Calculated properties

Crystal & Space group & Case & Theory & Remark & Result & observed \\
\hline
ordered In0.5Al0.5N & P3m1 & fixed GaAlN2 cell & DFT (PBEsol) & - & calculated smallest direct gap 1.446 eV & In0.5Al0.5N (alloy, wurtzite, P63mc): optical gap 2.56 eV (film, sputtered on sapphire, degenerate n-type 10^20-10^21 cm-3, Burstein-Moss shifted) \\
NbW3S8 & P-6m2 & - & rev-vdW-DF2 & - & density of states within about 0.4 eV of the Fermi level 0.192 states/eV per atom & - \\
ordered In0.2Al0.8Sb & Cm & fixed InGa4Sb5 cell & DFT (PBEsol) & - & calculated smallest direct gap 1.158 eV & - \\
PbGeNAs & P3m1 & - & DFT-LDA & - & energy of formation 0.04 eV per atom & - \\
iron arsenide sulfide & P2_1/c & (100) in-plane biaxial strain of -2% & DFT-LDA & - & mean electron mass 2.38 electron masses & - \\
ordered MoS0.5SeTe0.5 & P3m1 & (0001) in-plane biaxial strain of -1.5% & GW (G0W0@PBE) & doubtful & calculated band gap 0.49 eV & - \\
MgAl & R-3m & uniaxial strain ∥ [1-100]: -3%, transverse dimensions constant & DFT (PBEsol) & - & lowest optical phonon at the zone centre (negative if imaginary) 153.5 cm⁻¹ & - \\
Heusler Rh2CuSn & Fm-3m & +3.6% biaxial strain in the (001) plane, other dimensions held & DFT-LDA & - & calculated band gap 0.00 eV & - \\
Cd2ZnSe3 & I-4m2 & (001) in-plane biaxial strain of +3% & DFT (PBE) & - & mean electron mass 0.06 electron masses & - \\
trigonal elemental selenium & - & - & DFT-LDA & - & hole mass (harmonic mean over directions) 0.221 m_e & hole mass 1.4 m_e (trigonal, density-of-states) \\
ordered SrHf0.5Ti0.5O3 & Pmm2 & (001) in-plane biaxial strain of -2.4% & SevenNet-0 (machine-learned potential) & - & volume 13.2 Å³ per atom & - \\
Sr2MgWO6 & I4/m & +1.6% uniaxial strain along [001], other dimensions held & HSE06@PBE & - & calculated smallest direct gap 4.870 eV & unstrained Sr2MgWO6 (I4/m): band gap 3.6 eV (powder, diffuse reflectance) \\
ScTeCl & - & sheet, -2% uniaxial strain along a shortest lattice vector & PW91 & - & electron affinity 4.97 eV & - \\
boron monoarsenide & - & isolated sheet & PBE+D3(BJ) & without LO-TO splitting & top optical phonon 826 cm⁻¹ & - \\
carbon dioxide & P4_2/mnm & - & DFT (PBE) & - & volume 10.4 Å³ per atom & CO2 (Pa-3): volume 14.82 Å³/atom (150 K, diffraction) \\
tetragonal BaTiO3 & P4mm & +3% biaxial strain in the (100) plane & rigid-ion Morse (force field) & doubtful & energy relative to the unstrained cell 13.70 meV/atom; mean in-plane stress, positive in tension 5.474 GPa & - \\
ZrTi2N3 & P-3m1 & P-3m1 configuration, 17% heteroatomic pairs & vdW-DF-cx & - & energy of formation -2.20 eV per atom & - \\
ordered Cd0.4Zn0.6S0.8Se0.2 & R3m & - & Stillinger-Weber (force field) & - & shear modulus (Hill average) 33.90 GPa; Young's modulus (Hill average) 89.14 GPa; elastic constant C11 132.7 GPa; elastic constant C12 56.27 GPa; elastic constant C13 53.53 GPa; elastic constant C33 130.5 GPa & - \\
delta-titanium(III) nitride & - & - & r2SCAN meta-GGA & - & volume 9.5 Å³ per atom & volume 9.51 Å³/atom (diffraction) \\
In3P2As & Imm2 & - & r2SCAN meta-GGA & - & calculated band gap 0.68 eV & - \\
SnGeO4 & P-421m & - & DFT (PBEsol) & doubtful & mean electronic relative permittivity 4.622; long-wavelength refractive index (mean over directions) 2.150 & - \\
Na2LiGa3S3Se3 & P31c & - & HSEsol & - & calculated band gap 1.72 eV & - \\
ordered Cd0.5Zn0.5O & R-3m & - & MACE-MPA-0 (machine-learned potential) & - & energy relative to the Pmc21 structure 89.02 meV/atom & - \\
Ta3SbO10 & Pmm2 & - & PBE+U & - & calculated smallest direct gap 1.617 eV & - \\